DFT results

magnesium aluminum oxide (MgAl$_2$O$_4$) in I4$_1$/amd, tetragonal, Ge-on-Mg substitution (Ge$_\text{Mg}$), 1 in every 4 substituted
functional: LDA
remark: doubtful: it includes the strain energy of another functional's geometry
energy of substitution: 5.58 eV

ordered In$_{0.5}$Ga$_{0.5}$N in Pmc2$_1$, orthorhombic, (010)-oriented surface, film 11.6 angstroms in thickness
functional: HSE12
calculated direct gap E$_g$,dir: 1.861 eV
experiment: In0.5Ga0.5N (alloy, wurtzite, P63mc): band gap 1.75 eV (film, 295 K, optical absorption)